Computed values

## 1T-RhTe2
rev-vdW-DF2 results
V/N: 24.1 A^3/atom
measured: RhTe2 (Pa-3): volume = 22.27 Å³/atom (diffraction)